r²SCAN gives orthorhombic Ni5Ge in Cmme, no. 67 (spins ferromagnetic) a cell length a of 4.993 Å, a unit-cell edge length b of 6.924 Å, a lattice constant c of 7.550 Å, a mass per unit volume of 9.316 g/cm³ and a ⟨dNN⟩ of 2.470 Å. rVV10 gives CrGa2S4 in P-3m1 a net magnetization of 0.48 Bohr magnetons per atom. PBEsol gives CsZnBi in P4/nmm a mean density of states in a window of roughly ±0.2 eV centred on EF of 0.160 states/eV per atom, a G_Hill of 9.50 GPa, a Young's modulus E in the Hill approximation of 23.73 GPa, a C11 of 35.83 GPa, a C12 of 7.86 GPa and a C13 of 9.82 GPa. SevenNet-l3i5 (machine-learned potential) predicts that triclinic Ag2CuPO4 in P1, no. 1 (-0.8% uniaxial strain along [001]) has an elastic strain energy of 0.119 meV per atom and a uniaxial stress σ (positive in tension) of -0.359 GPa. PBEsol predicts that orthorhombic CaAgSb in Pnma, no. 62 (+0.5% biaxial strain in the (001) plane) has a power reflection coefficient at 589 nm of 48.30 %, a refractive index n (λ = 589 nm) of 4.560, an Im(ñ) at 589 nm of 2.091, a refractive index n (λ = 193 nm) of 1.262 and an Im(ñ) at 193 nm of 1.828. rVV10 gives orthorhombic BaPbNCl in Pmm2, no. 25 a volume per atom of 27.7 Å³/atom. r²SCAN predicts that Co2VGeSi2 in P4/mmm has a formation energy from the elements of -0.16 eV atom⁻¹. GW (G0W0 from r²SCAN) predicts that InGa4PAs4 in R3m (at 2 GPa) has a calculated direct gap Eg,dir of 1.213 eV. PBEsol gives PtPd3Ge4 in Pm a volume per atom of 15.9 Å³/atom. MACE-MPA-0 (machine-learned potential) gives monoclinic BaMg2Hg3O6 in C2/m, no. 12 a wavenumber of the lowest-lying optical phonon at the Brillouin zone centre (negative if imaginary) of 33.80 cm⁻¹. r²SCAN50 gives B2 quicklime (at 2 GPa) a calculated band gap of 8.02 eV. When CaO (Fm-3m) at ambient pressure is measured, the band gap is 7.0 eV. PBEsol gives monoclinic AgZrBi2Te4 in P2/m, no. 10 (at 2 GPa) (remark: doubtful) a mean density of states in a window of roughly ±0.2 eV centred on EF of 0.506 states/eV per atom. SCAN predicts that Fe3C in P6322 (-2.25% biaxial strain in the (0001) plane) has a net magnetization of 1.64 Bohr magnetons per atom. Measurements on unstrained Fe3C (cementite, Pnma) find a saturation moment per atom of 1.2 μB (291 K, average per Fe atom at 18 C). LDA predicts that orthorhombic In2S2Te in Immm, no. 71 has a mean density of states in a window of roughly ±0.2 eV centred on EF of 0.320 states/eV per atom. r²SCAN+rVV10 predicts that monoclinic Sn2CdO2I2 in C2/m, no. 12 (on the lattice of Pb2CdO2I2) has a bulk modulus of 23 GPa. r²SCAN gives W4VB6 in Cmmm a volume per atom of 9.7 Å³/atom. PBEsol+D3 predicts that rhombohedral RbLaSe2 in R-3m, no. 166 has a bulk modulus of 37 GPa. HSE12s predicts that tetragonal CaHfN2 in I41/amd, no. 141 has a calculated direct gap Eg,dir of 1.198 eV and a hole effective mass (harmonic mean over directions) of 0.414 m₀. HSE06 gives tetragonal gadolinium vanadate (GdVO4) in I41/amd, no. 141 a calculated band gap of 4.44 eV. LDA gives trigonal ZnPtF6 in P-31c, no. 163 a calculated direct gap Eg,dir of 1.998 eV. MACE-MPA-0 (machine-learned potential) gives PtNi2In4 in R-3m (+3% uniaxial strain along [0001]) a volume per atom of 20.2 Å³/atom. HSE06 gives tetragonal Na2AlH5 in P4/mmm, no. 123 a conduction-band effective mass of 0.44 m₀. r²SCAN+D3(BJ) predicts that monoclinic C2H4O2SSe in Pc, no. 7 (at 4.5 GPa) (remark: without LO-TO splitting) has a highest Γ-point phonon frequency of 3245 cm⁻¹. HSE06 predicts that tetragonal Ta3Pb in I-42m, no. 121 (-4.5% biaxial strain in the (110) plane) has a calculated band gap of 0.00 eV. When unstrained Ta3Pb (Pm-3n) is measured, the band gap is 0 eV (a metal, no gap).